CuZn4As3 (No. 187) was studied in PBEsol, where its atomic volume equals 17 A^3/atom. Within r2SCAN+SOC, In2GaP2Sb (No. 107) (lattice parameters set to In2GaAs2Sb values) is found to have a mean density of states in a window of roughly ±0.2 eV centred on EF of 0.549 states/eV per atom. Within r2SCAN, Hf2WVO8 (No. 65) is found to have a mean density of states in a window of roughly ±0.4 eV centred on EF of 0.297 states/eV per atom, a spin polarisation of the electronic states near the Fermi level of 73.22 % and a highest spin moment of any atom of 1.929 μB. A sheet of Re2Se3Te was studied in PBEsol, where its DOS at the Fermi level equals 0.275 states/eV per atom. Sc3Al2N5 (C2/m) (-1.5% biaxial strain in the (100) plane) was studied in r2SCAN, where its atomic volume equals 10 A^3/atom. ZnSiN2 (No. 156) was studied in PBE (remark: doubtful), where its ε(0) equals 11. Within HSE06@PBE, AlBNP (No. 187) is found to have a theoretical band gap of 1.3 eV. Within PET-OMAD-S (machine-learned potential), Ga2BP3 (No. 9) is found to have a Hill shear modulus of 63.87 GPa, a polycrystalline Young's modulus (Hill) of 158.0 GPa, a Poisson's ratio (Voigt–Reuss–Hill average) of 0.237, a Vickers hardness predicted by an empirical model of 9.644 GPa, a polycrystalline longitudinal sound velocity of 6.784 km/s and a speed of sound (shear waves, polycrystal) of 3.982 km/s. B1 LiCl was studied in WC (remark: doubtful), where its hole effective mass (harmonic mean over directions) equals 1.109 m0. Within PBE, PdNiGe (Amm2) is found to have a mean density of states in a window of roughly ±0.2 eV centred on EF of 0.280 states/eV per atom. Within PBE+U, CdMn2SiO5 (No. 129) is found to have a ΔHf of -2.3 eV per atom. VSe (No. 63) (at 8 gigapascals) was studied in mBJ, where its highest spin moment of any atom equals 2.172 μB. Within r2SCAN, B2 AgZn ((001) biaxial strain, ε = -2%) (remark: doubtful) is found to have a lattice strain Δd/d0 of the (001) planes of 3.183 %. Within GFN1-xTB (tight binding), h-BN (P63/mmc) (+1% biaxial strain in the (0001) plane) is found to have an atomic volume of 9 A^3/atom. Experiment gives unstrained BN (P63/mmc) a volume of 9.04 Å³/atom (diffraction). cubic LaAlO3 (Pm-3m) (+1% uniaxial strain along [110]) was studied in PBE, where its lowest zone-center optical phonon frequency (negative if imaginary) equals 121.9 cm⁻¹. Within PBEsol, SnGe (No. 186) is found to have a ΔHf of 0.0 eV per atom.